Formula & Symmetry & System & experimental value & Functional & Remark & Result \\
\hline
tetragonal LaIrSiP & #129 & Co-on-Ir substitution, 1/8 substitution & - & PET-OMat-S (machine-learned potential) & - & substitutional energy 0.89 eV \\
InGa4As5 & I-4m2 & (100) surface, 8.1 Å film & - & r2SCAN+rVV10 & - & E$_{surf}$ 0.80 J m-2 \\
monoclinic RuAsSe & #14 & (010) face, 9.1-Å-thick slab & - & revTPSS & - & workfunction 4.61 eV \\
orthorhombic In$_6$P$_5$As & #25 & Zn-on-In substitution (site 4 of 4), 1/12 substitution & - & DFT (r2SCAN) & - & a 4.166 Å; length of lattice vector b 12.56 Å; c-axis length 5.879 Å; ⟨d$_{NN}$⟩ (dopant site, 4-fold coordination) 2.425 Å; lattice volume change on a per-atom basis -2.130 % \\
monoclinic Tl$_2$HgBr$_4$ & #12 & (110) face, 8.4-Å-thick slab & - & SCAN & - & IP 6.62 eV \\
cubic MgAuSb & #216 & (110) face, 13.7-Å-thick slab & - & DFT (r2SCAN) & - & E$_{surf}$ 0.68 J m-2 \\
orthorhombic ordered Ge$_{0.6}$Si$_{0.4}$ & #44 & P-on-Si substitution (site 2 of 4), 1/20 substitution & - & DFT (r2SCAN) & - & substitutional energy 0.66 eV \\
triclinic Sr$_2$IrBiO$_6$ & #2 & - & - & DFT (r2SCAN) & not the ground state; doubtful & enthalpy of formation -1.89 eV per atom \\
monoclinic Ti$_5$MoC$_6$ & #12 & (010) face, 13.7-Å-thick slab & - & WC & doubtful: it includes the strain energy of another functional's geometry & E$_{surf}$ 3.77 J m-2 \\
HfTiTa2Se8 & P-1 & - & - & mBEEF & doubtful: it includes the strain energy of another functional's geometry & energy of mixing ΔE$_{mix}$ (reference states: TiTaSe$_4$ and HfTaSe$_4$, both in space group C2/m) 2.080 meV atom⁻¹ \\
tetragonal Hf$_2$NbC$_3$ & #139 & (001) face, 20.4-Å-thick slab & - & DFT (r2SCAN) & - & density of states within about 0.2 eV of the Fermi energy 0.205 states/eV per atom \\
orthorhombic ordered AlP$_{0.5}$Sb$_{0.5}$ & #26 & - & - & SCAN+rVV10 & doubtful: it includes the strain energy of another functional's geometry & enthalpy of formation -0.40 eV per atom \\
tetragonal CoNi$_3$ & #139 & - & CoNi3 (alloy, Fm-3m): ordered moment = 1.9 μB (for Co, neutron diffuse scattering) & hybrid DFT (HSE06) & - & largest local magnetic moment (spin contribution) 2.218 μ_B \\
orthorhombic IrRh & #59 & (010) face, 11.4-Å-thick slab & - & rev-vdW-DF2 & - & density of states within about 0.2 eV of the Fermi energy 1.211 states/eV per atom \\
monoclinic Hf$_2$Ti$_6$C$_5$ & #8 & neutral Ti vacancy (site 3 of 4), 26 atoms per supercell, pure elements as reference & - & r2SCAN+SOC & doubtful: it includes the strain energy of another functional's geometry & formation energy E$_f$ 6.03 eV \\
cubic V$_3$PtN & #221 & C-on-N substitution, 1/7 substitution & - & r2SCAN+SOC & - & density of states within about 0.4 eV of the Fermi energy 0.897 states/eV per atom \\
monoclinic Ca$_2$Pt$_2$In$_3$Ga & #8 & Ta-on-Ca substitution (next to 3 Ga, 7 In and 3 Pt), 1/8 substitution & - & hybrid DFT (HSE06) & - & density of states within about 0.4 eV of the Fermi energy 0.338 states/eV per atom \\
tetragonal Zr$_2$Pd$_2$Cu$_2$GaAl & #115 & neutral Cu vacancy, 32 atoms per supercell, pure elements as reference & - & hybrid DFT (HSE06) & doubtful: it includes the strain energy of another functional's geometry & formation energy E$_f$ 0.54 eV \\
Cr2Ta2C3 & C2/m & - & - & hybrid DFT (HSE06) & - & calculated energy band gap 0.00 eV \\
tetragonal MgHfAl$_2$ & #123 & neutral Al vacancy, 32 atoms/cell & - & DFT (r2SCAN) & - & average outward displacement of the defect's nearest neighbors -0.012 Å; displacement d$_{max}$ of the most displaced host atom 0.130 Å \\
tetragonal Rb$_2$PdH$_4$ & #139 & - & - & DFT (PBEsol) & doubtful & m$_h$* (harmonic average over directions) 7.065 m_e \\
tetragonal calcium tungsten oxide & - & Rh-on-W substitution, with 25% rhodium & - & PBEsol0 & - & total magnetic moment per cell 1 μ_B \\
tetragonal Ir$_8$In & #139 & - & - & hybrid DFT (HSE06) & - & calculated energy band gap 0.00 eV \\
triclinic PtTeSe$_4$ & #2 & - & - & rVV10 & doubtful & length of lattice vector b 6.536 Å \\
triclinic Cs$_4$Se$_2$TeS$_3$ & #1 & - & - & hybrid DFT (HSE06) & - & mean shortest distance from Te to any other atom 2.573 Å \\
In3AsSSe2 & Pmn21 & Ge substituting for As, 1 in 4 & - & SCAN+rVV10 & - & calculated energy of the lowest unoccupied state relative to the highest occupied state 0.000 eV \\
monoclinic MgTiTa$_2$O$_8$ & #5 & Al-on-Ti substitution, 1/4 substitution & - & DD-RSH-CAM & - & calculated largest gap near E$_F$ 4.148 eV; calculated energy of the lowest unoccupied state relative to the highest occupied state 0.274 eV; total magnetic moment per cell 1 μ_B; largest local magnetic moment (spin contribution) 0.347 μ_B \\
monoclinic Cd$_3$Zn$_3$S$_2$TeSe$_3$ & #6 & - & - & DFT (r2SCAN) & - & ρ$_{calc}$ 5.233 g cm⁻³; average nearest-neighbor distance ⟨d$_{NN}$⟩ 2.467 Å; a 7.204 Å; length of lattice vector b 4.150 Å; c-axis length 10.21 Å; β angle of the conventional unit cell 90.22 degrees \\
La2ZnRhO6 & P21/c & (010) surface, 11.3 Å film & - & PET-OMat-S (machine-learned potential) & - & E$_{surf}$ 1.05 J m-2 \\
orthorhombic LaO$_3$ & #63 & (001) face, 10.4-Å-thick slab & - & DFT (r2SCAN) & - & calculated energy band gap 0.00 eV \\
Ba4C4BrCl & C2 & - & - & DFT (PBEsol) & - & V/N 26.0 Å³ per atom \\
V2Al3 & C2/m & neutral Al vacancy (14-fold site), 30-atom cell & - & DFT (PBEsol) & - & density of states within about 0.4 eV of the Fermi energy 0.637 states/eV per atom \\